{"formula": "zinc-blende GeC", "sg": "F-43m", "xc": "r2SCAN", "density [g/cm³]": 5.899, "mean distance to the nearest neighbour [Å]": 1.978, "lattice constant a [Å]": 4.568, "shortest distance from Ge to another atom [Å]": 1.978}
{"formula": "β-germanium nitride", "case": "initial structure: P63", "xc": "PBEsol", "density [g/cm³]": 5.247, "mean distance to the nearest neighbour [Å]": 1.837, "lattice constant a [Å]": 8.057, "lattice constant c [Å]": 3.084, "shortest distance from Ge to another atom [Å]": 1.835, "measured": "a = 8.038, c = 3.074 Å (β); Ge3N4 (phase not stated): density = 5.2 g/cm³"}
{"formula": "RbInPdO3", "sg": "Imm2", "xc": "PBEsol", "density [g/cm³]": 6.932, "mean distance to the nearest neighbour [Å]": 2.092, "lattice constant a [Å]": 3.363, "lattice constant b [Å]": 4.091, "lattice constant c [Å]": 12.35, "mean distance from the In site to its 3 nearest neighbours [Å]": 2.189}
{"formula": "AsGa4AlN6", "sg": "P3m1, trigonal", "xc": "PBE", "density [g/cm³]": 5.250, "mean distance to the nearest neighbour [Å]": 1.963, "lattice constant a [Å]": 3.221, "lattice constant c [Å]": 16.37, "mean distance from the As site to its 4 nearest neighbours [Å]": 2.198}
{"formula": "1T-PdSe2", "sg": "P-3m1", "xc": "rVV10", "density [g/cm³]": 6.950, "mean distance to the nearest neighbour [Å]": 2.579, "lattice constant a [Å]": 3.832, "lattice constant c [Å]": 4.966, "shortest distance from Pd to another atom [Å]": 2.579, "measured": "PdSe2 (distorted pyrite-type orthorhombic, Pbca): density = 6.77 g/cm³"}
{"formula": "antifluorite sodium telluride", "xc": "PBE", "density [g/cm³]": 2.933, "mean distance to the nearest neighbour [Å]": 3.172, "lattice constant a [Å]": 7.326, "mean distance from the Na site to its 4 nearest neighbours [Å]": 3.172, "measured": "density = 2.93 g/cm³ (fluorite, X-ray), a = 7.329 Å (antifluorite)"}
{"formula": "ordered Cd0.5Hg0.5S", "sg": "P4/mmm, tetragonal", "xc": "r2SCAN", "density [g/cm³]": 7.542, "mean distance to the nearest neighbour [Å]": 2.746, "lattice constant a [Å]": 3.884, "lattice constant c [Å]": 5.505, "mean distance from the S site to its 6 nearest neighbours [Å]": 2.748}
{"formula": "EuZrC4", "sg": "C2/m", "xc": "PBEsol", "density [g/cm³]": 6.310, "mean distance to the nearest neighbour [Å]": 1.673, "lattice constant a [Å]": 7.347, "lattice constant b [Å]": 3.514, "lattice constant c [Å]": 6.790, "β of the conventional cell [°]": 119.0}
{"formula": "intermetallic IrNi3Cu2Al4", "sg": "P3m1, trigonal", "xc": "PBEsol", "density [g/cm³]": 7.417, "mean distance to the nearest neighbour [Å]": 2.391, "lattice constant a [Å]": 3.992, "lattice constant c [Å]": 9.785, "mean distance from the Ir site to its 11 nearest neighbours [Å]": 2.595}
{"formula": "intermetallic AgAu6Mg5", "sg": "P3m1, trigonal", "xc": "PBEsol", "density [g/cm³]": 10.82, "mean distance to the nearest neighbour [Å]": 2.782, "lattice constant a [Å]": 3.034, "lattice constant c [Å]": 27.18, "mean distance from the Mg site to its 12 nearest neighbours [Å]": 2.971}
{"formula": "tantalum nitride (TaN)", "sg": "P6_3/mmc, hexagonal", "xc": "PBEsol", "density [g/cm³]": 15.24, "mean distance to the nearest neighbour [Å]": 2.222, "lattice constant a [Å]": 2.891, "lattice constant c [Å]": 5.868, "mean distance from the Ta site to its 6 nearest neighbours [Å]": 2.222, "measured": "a = 3.048, c = 4.918 Å (diffraction); TaN (phase not stated): density = 14.1 g/cm³ (X-ray density)"}
{"formula": "Sn3Se4Te2", "sg": "P3m1, trigonal", "xc": "rVV10", "density [g/cm³]": 5.911, "mean distance to the nearest neighbour [Å]": 2.859, "lattice constant a [Å]": 4.019, "lattice constant c [Å]": 18.62, "mean distance from the Sn site to its 6 nearest neighbours [Å]": 2.879}
{"formula": "intermetallic Fe3Pd", "sg": "C2/m, monoclinic", "xc": "PBEsol", "density [g/cm³]": 9.216, "mean distance to the nearest neighbour [Å]": 2.540, "lattice constant a [Å]": 9.011, "lattice constant b [Å]": 5.196, "lattice constant c [Å]": 4.492, "β of the conventional cell [°]": 110.1}
{"formula": "aluminium vanadate (AlVO4)", "sg": "I4_1/a, tetragonal", "xc": "PBEsol", "density [g/cm³]": 4.005, "mean distance to the nearest neighbour [Å]": 1.755, "lattice constant a [Å]": 4.523, "mean distance from the Al site to its 8 nearest neighbours [Å]": 2.203}
{"formula": "TiCd", "sg": "R-3m", "xc": "r2SCAN", "density [g/cm³]": 7.072, "mean distance to the nearest neighbour [Å]": 2.939, "lattice constant a [Å]": 2.939, "lattice constant c [Å]": 15.09, "shortest distance from Cd to another atom [Å]": 2.939}
{"formula": "Mn4InAlB4 (manganese indium aluminum boride)", "sg": "Cmmm, orthorhombic", "case": "(100)-layered antiferromagnetic order", "xc": "PBEsol", "density [g/cm³]": 7.013, "mean distance to the nearest neighbour [Å]": 2.021}